Computed values

| crystal | symmetry | functional | volume [Å³ per atom] | experiment |
|---|---|---|---|---|
| K$_{4}$FeCrO$_{8}$ | P2$_{1}$/m | r2SCAN+U | 16.4 | - |
| Ta3S2 | P21 | r²SCAN | 19.1 | Ta3S2 (Aem2): volume = 18.05 Å³/atom (diffraction) |
| LaRh | P6$_{3}$/mmc | r²SCAN | 24.8 | - |
| Cs$_{2}$Li$_{3}$YO$_{4}$ | Ibam | PBE | 17.4 | - |